Computed values

Q: What does Boltzmann equation in r2SCAN give for La2CuPaO6 in P63/mmc (temperature: 300)?
A: The average lattice thermal conductivity at 300 K from the Boltzmann transport equation with r2SCAN is 7.78 W/(m·K).

Task: estimate the HSE06 result for tin(II) sulfate in C2.
Answer: calculated band gap 4.66 eV

Task: estimate the r²SCAN result for Mo₃Pt in P2₁/m.
Answer: calculated density 12.98 g cm⁻³, formation energy with respect to competing phases 41 meV atom⁻¹, cohesive energy of the solid 5.78 eV/atom and D(EF) 0.59 per eV per atom

Task: estimate the r²SCAN result for lanthanum monosilicide in Cmcm.
Answer: mean atomic volume 25.9 Å³/atom
When LaSi (Pnma) is measured, the volume is 25.16 Å³/atom (diffraction).

Task: estimate the HSE06+D3 result for NaTaTe₂ in P6₃/mmc.
Answer: calculated band gap 0.84 eV

Task: estimate the r²SCAN result for LiBe₂F₅ in P2₁.
Answer: ε_inf 1.80

Task: estimate the PBEsol, quasi-harmonic to first order result for W₂Mo in P-3m1.
Answer: PBEsol coefficient of linear thermal expansion (CLTE) at 300 K, averaged over the three axes 4.6 10⁻⁶/K, average linear thermal expansion coefficient from 300 to 1000 K calculated with PBEsol 4.8 10⁻⁶/K and average Grüneisen parameter at 300 K (PBEsol) 1.66

Q: What does HSE06 give for scheelite-type barium tungsten oxide in I4₁/a?
A: The calculated Eg^dir is 6.47 eV, the calculated density is 6.28 g cm⁻³ and the formation energy with respect to competing phases is -113 meV atom⁻¹.
Experiment gives it a density of 6.35 g/cm³ (tetragonal).

Task: estimate the r2SCAN+rVV10 result for Ta2Ni3 in P4/nmm.
Answer: calculated band gap 0.00 eV

Task: estimate the r2SCAN+D4 result for AsOI in P2₁.
Answer: mean atomic volume 26.9 Å³/atom

Task: estimate the r2SCAN+rVV10 result for La₃Sb in Pm-3n.
Answer: magnetization M 0.00 μB per atom

Task: estimate the GGA-PBEsol result for AcRu2In2B in P4/mmm.
Answer: mean atomic volume 18.9 Å³/atom

Q: What does an independent-particle absorption spectrum (r2SCAN, shifted to HSE06's gap) give for InSiTe3 in R-3?
A: The IPA optical dielectric constant is 11.57, the polarization anisotropy of the absorption onset is 0.06 eV and the calculated blueshift of the optical absorption onset from the electronic band gap is 0.19 eV.

Task: estimate the r2SCAN+rVV10 result for YIn₂Te in P4/mmm.
Answer: magnetization M 0.00 μB per atom

Task: estimate the r2SCAN+rVV10 result for CsHgScS₃ in Cmcm.
Answer: lowest optical phonon frequency at Γ 33 1/cm and highest optical phonon frequency for q → 0 including the nonanalytic term 344 1/cm

Task: estimate the r²SCAN result for hafnium zirconate in P2₁2₁2.
Answer: magnetization M 0.00 μB per atom

Q: What does r²SCAN give for CsLuO₂ in P3₁21?
A: The calculated density is 6.19 g cm⁻³ and the cohesive energy of the solid is 5.45 eV/atom.
Experimentally, CsLuO2 (phase not stated) has a density of 7.8 g/cm³.

Q: What does PBEsol with the coupling to phonons give for RaBa in Fd-3m?
A: The electronic specific heat coefficient γ is 6.79 mJ/(mol K²).

Q: What does GGA-PBEsol give for Ni₄PdInP in P4/mmm?
A: The minimum eigenvalue of the electron-phonon resistivity tensor ρe-ph at 300 K is 9.38 μΩ-cm, the ρ_max/ρ_min over crystal directions is 1.63, the ρph(77 K) from Ziman's resistivity formula is 1.95 μΩ-cm, the temperature coefficient of the phonon-limited resistivity at 300 K is 0.367 % per K, the τ_Drude(300 K) is 39.1 fs and the PBEsol plasma energy is 3.15 eV.

Task: estimate the r²SCAN result for Sr₂(BO₃)(IO₃) in Pm.
Answer: magnetization M 0.00 μB per atom

Q: What does r2SCAN+D4 give for 1T-zirconium(IV) telluride?
A: The magnetization M is 0.00 μB per atom.

Q: What does G₀W₀@r2SCAN give for CdSb₂Br₂ in P-3m1 (start: r²SCAN)?
A: The smallest direct energy gap from single-shot GW with r²SCAN orbitals and eigenvalues is 1.62 eV and the lowest direct bandgap relative to the fundamental bandgap (one-shot GW from r2SCAN) is 0.00 eV.

Q: What does r2SCAN+rVV10 give for hafnium(IV) sulfide in R-3m?
A: The magnetization M is 0.00 μB per atom.

Task: estimate the phonons alone in PBEsol, at 300 K result for V2GeC in P63/mmc.
Answer: electron mean free path at 300 K 4.9 nm

Q: What does r²SCAN give for SrZnF₄ in Cmc2₁?
A: The magnetization M is 0.00 μB per atom.

Task: estimate the r²SCAN result for 2H-BaNiO3 in P63/mmc.
Answer: calculated density 6.13 g cm⁻³ and cohesive energy of the solid 5.00 eV/atom

Task: estimate the r²SCAN result for high-pressure Ama2 lithium tetrahydridoborate.
Answer: calculated density 0.72 g cm⁻³, formation energy with respect to competing phases 20 meV atom⁻¹ and cohesive energy of the solid 3.20 eV/atom
When LiBH4 (Pnma) is measured, the density is 0.68 g/cm³.

Q: What does HSE06 give for K₂Li₃AlSe₄ in C222?
A: The calculated band gap is 3.52 eV.

Task: estimate the r²SCAN result for Y₂AsTe in R-3m.
Answer: formation energy -1.76 eV/atom

Task: estimate the GGA-PBEsol result for Rb₂AgRhI₆ in P-3m1.
Answer: calculated Eg^dir 0.85 eV

Task: estimate the r²SCAN result for LiRh2Sn in Fm-3m.
Answer: lowest antisite pair formation energy 1.58 eV

Q: What does r²SCAN give for Na₂Sb(AsF₆)F₆ in P-3?
A: The static k value is 3.7.